Calculated properties

strontium tin selenide (Sr2SnSe5) (No. 18) by MS2 -> formation energy -1.3 eV/atom
PbHfO3 (Pbam) by revPBE -> static dielectric constant 126; vs observed: static permittivity = 90 (powder)
rock-salt CaSe by LAK -> lattice constant a 5.975 Å; vs observed: a = 5.91 Å (rocksalt)
cesium terbium cadmium selenide (CsTbCdSe3) (No. 63) by PBE+D3 -> formation energy -1.4 eV/atom
dhcp La by vdW-DF3-opt2 -> volume 35 Å³/atom; vs observed: volume = 37.42 Å³/atom (diffraction)
potassium red bronze (Mo3KO9) by optB86b-vdW -> spin moment of Mo 0.00 μB
Fe2CoGa intermetallic (No. 216) by BLYP -> volume 12 Å³/atom; vs observed: Fe2CoGa (Fm-3m): volume = 11.99 Å³/atom (diffraction)
Pd2Ga (Pnma) by SCAN -> volume 14 Å³/atom; vs observed: volume = 14.43 Å³/atom (295 K, diffraction)